Computed values

Crystal, Space group, Case, Theory, Remark, Result, experiment
orthorhombic Au8Ag3Ga2, #65, -, GGA-PBEsol, -, density of states within about 0.4 eV of the Fermi level 0.295 states/eV per atom, -
tetragonal CsMg2Zn2As3, #115, "v_Mg^{0} center, periodic cell with 32 atoms", r²SCAN, -, mean outward shift of the defect site's first shell of neighbours -0.065 Å; largest shift of a host atom 0.166 Å, -
tetragonal MoNi2Si2, #127, -, HISS, -, density of states within about 0.2 eV of the Fermi level 0.092 states/eV per atom, -
orthorhombic HfCrAl4, #51, "(001) surface plane, film thickness 19.7 Å", r²SCAN, -, density of states within about 0.2 eV of the Fermi level 0.399 states/eV per atom; spin polarisation near the Fermi level -20.78 %; largest spin moment on one atom 3.405 μB, -
triclinic SrMo3W3S8, #1, -, r²SCAN, -, density 6.754 g/cm³, -
orthorhombic MgInGaO4, #74, "v_In^{0} center, periodic cell with 28 atoms", r²SCAN, -, net spin moment of the cell 3 μB; largest spin moment on one atom 0.652 μB, -
orthorhombic NbIrB3, #63, "(001) surface plane, film thickness 9.5 Å", GGA-PBEsol, -, surface energy 2.81 J/m², -
PbSn3Te4, Cmmm, -, r²SCAN, -, lattice constant a 9.078 Å; lattice constant b 12.82 Å; lattice constant c 4.533 Å, -
ZrCoC, P-62m, "(10-10) surface, 15.4 Å film", r2SCAN+rVV10, -, surface energy 2.62 J/m², -
tetragonal Sr2CaBN3, #123, "(110) surface plane, film thickness 5.2 Å", HISS, -, calculated smallest direct gap 2.102 eV, -
triclinic In2Ga7BN10, #1, -, PBE0, -, calculated band gap 3.09 eV, -
CsUCuS3, Cmcm, "Cd substituting for Cu, 16.7% Cd", GGA-PBEsol, -, lattice constant a 3.939 Å; lattice constant b 15.22 Å; lattice constant c 10.19 Å; mean distance from the doped site to its 4 nearest neighbours 2.501 Å; change in volume per atom 1.755 %, -
ZrZn3, P63/mmc, -, HSE, -, calculated band gap 0.00 eV, -
Sc2Zn3Al, P63/mmc, -, r²SCAN, -, density of states within about 0.4 eV of the Fermi level 0.697 states/eV per atom, -
YVO3, Pnma, -, HSE, doubtful, calculated widest gap near the Fermi level 2.399 eV, "band gap 1.6 eV (orthorhombic distorted perovskite, single crystal, spectroscopic ellipsometry)"
hexagonal Sc2ZrO, #194, -, HISS, -, density of states within about 0.2 eV of the Fermi level 0.657 states/eV per atom, -